Calculated properties

Au1 Cu3 Sn4 (space group No. 12), -1.5% (001) biaxial strain by GGA-PBEsol -> volume 19.0 Å³ per atom
α-Y, pressure: 8 GPa by DFT-LDA -> volume 25.9 Å³ per atom; vs measured: Y (P63/mmc) at ambient pressure: volume 33.18 Å³/atom (diffraction)
Co1 Pt1 Si4 (space group No. 141) by GGA-PBE (remark: doubtful: it includes the strain energy of another functional's geometry) -> formation energy -0.43 eV per atom
ordered Cd0.5Hg0.5S (space group No. 115), -2.25% (001) biaxial strain by r²SCAN (remark: without LO-TO splitting) -> highest zone-center phonon 288 cm⁻¹
Bi1 Sb3 Se1 Te5 (space group No. 160) by PBEsol0 -> theoretical band gap 0.72 eV
alpha-PbO (space group No. 129), -0.5% (001) biaxial strain by rev-vdW-DF2 -> lowest optical phonon at the zone centre (negative if imaginary) 81.93 cm⁻¹
Ba2SnTiO6 (space group Pmm2) by rigid-ion Morse (force field) (remark: doubtful) -> lowest optical phonon at the zone centre (negative if imaginary) 109.5 cm⁻¹
Mo1 Re1 S4 (space group No. 187) by PBE+D3(BJ) -> volume 17.0 Å³ per atom
Bi1 Br4 Li1, two-dimensional crystal, +0.5% equibiaxial in-plane strain by DFT-LDA -> electron effective mass 0.39 electron masses
Mg2 O6 Si1 Ti1 (space group No. 146) by SevenNet-l3i5+D3(BJ) (machine-learned potential) -> formation energy -2.88 eV per atom
O2 Sn1 Zn1 (space group No. 156) by PBE+D3(BJ) (remark: without LO-TO splitting) -> highest zone-center phonon 480 cm⁻¹
tetragonal WB, +1.6% (001) biaxial strain by r²SCAN -> density of states within about 0.2 eV of the Fermi level 0.287 states/eV per atom, energy relative to the unstrained cell 9.971 meV/atom, mean in-plane stress, positive in tension 9.848 GPa